Simulation summary

| Formula | Space group | Case | Theory | Remark | Result | experimental value |
|---|---|---|---|---|---|---|
| cesium bismuth bromide perovskite | - | - | BLYP | - | mean atomic volume 46.4 Å^3/atom | volume 38.79 Å³/atom (diffraction) |
| Cd12Ge17B8O58 | P-4 | - | BEEF-vdW | - | a 15.215 angstrom; lattice constant c 4.781 angstrom | a = 14.928, c = 4.697 Å (293 K, diffraction) |
| α-WB | I41/amd | - | optB88-vdW | - | E_f -0.30 eV/atom | formation enthalpy -63 kJ/mol (α, tetragonal Bg α-MoB-type, 298 K) |
| zinc-blende CdTe | F-43m | - | PBEsol | - | ε_s 12.0 | static permittivity 10.2 (zincblende, 300 K) |
| PtLa | Cmcm | - | HSE06+D3 | - | E_f -1.22 eV/atom | formation enthalpy -199 kJ/mol (298 K, high temperature calorimetry) |
| marcasite iron ditelluride | Pnnm | at the r2SCAN geometry | B3LYP | - | calculated smallest direct gap 1.87 eV | - |
| Na2SO3 | P-3 | - | revPBE | - | calculated E_g 4.90 eV | - |
| calcium tantalum oxynitride | Pmc21 | - | BLYP | - | mean atomic volume 12.9 Å^3/atom | - |
| Bi3O4Cl | C2/c | at the r2SCAN geometry | DD-RSH-CAM with spin-orbit coupling | - | calculated E_g 4.10 eV | band gap 3.16 eV (powder, optical absorption edge) |
| Ba3ZnSb2O9 | P63/mmc | - | r²SCAN+rVV10 | - | a 5.839 angstrom; lattice constant c 14.434 angstrom | a = 5.854, c = 14.45 Å (diffraction) |
| magnetoplumbite-type strontium ferrite | - | - | LAK | - | mean atomic volume 11.0 Å^3/atom | volume 10.39 Å³/atom (diffraction) |
| A15 V3Sn | Pm-3n | - | LAK | - | mean atomic volume 16.7 Å^3/atom | volume 15.44 Å³/atom (diffraction) |
| 1T-ZrSe2 | P-3m1 | - | HSE06 | - | E_f -1.56 eV/atom | - |
| 1T-CrTe2 | P-3m1 | - | B3LYP | - | μ_spin(Cr) 3.22 μB | - |
| inverse spinel cobalt gallate | Imma | - | r²SCAN0 | - | mean atomic volume 10.0 Å^3/atom | - |
| β-sodium ferrite | - | - | MS2 | in its own antiferromagnetic order | total magnetic moment per atom 0.00 Bohr magnetons per atom | NaFeO2 (R-3m): saturation moment per atom 1.25 μB (in a saturating field, pulsed-field magnetization to 25 T) |
| chalcopyrite cadmium silicon arsenide | - | - | r²SCAN-L | - | a 5.945 angstrom; lattice constant c 10.943 angstrom | a = 5.884, c = 10.882 Å (chalcopyrite, 298 K) |
| kyawthuite (bismuth antimonate) | - | - | BEEF-vdW | - | mean atomic volume 13.9 Å^3/atom | volume 12.86 Å³/atom (293 K, diffraction) |
| zinc-blende mercuric telluride | - | - | revPBE+D3 | - | a 6.515 angstrom | a = 6.46 Å (sphalerite, 298 K) |
| γ-nickel(II) orthosilicate | - | - | r2SCAN | - | calculated E_g 2.76 eV | - |
| skutterudite rhodium triarsenide | - | - | r2SCAN | - | elastic stiffness coefficient c33 249 GPa; elastic stiffness coefficient c44 79.9 GPa; elastic stiffness coefficient c66 79.9 GPa | - |
| calcium fluoride | Fm-3m | - | BLYP | - | bulk modulus 76 GPa | bulk modulus 82.74 GPa |
| hcp Ho | P63/mmc | - | BLYP | 4f moments left out | total magnetic moment per atom 0.00 Bohr magnetons per atom | saturation moment per atom 10.34 μB (hcp, 0 K) |
| pyrite-type SiAs2 | Pa-3 | - | r²SCAN+D3 | - | mean atomic volume 18.1 Å^3/atom | volume 18.21 Å³/atom (diffraction) |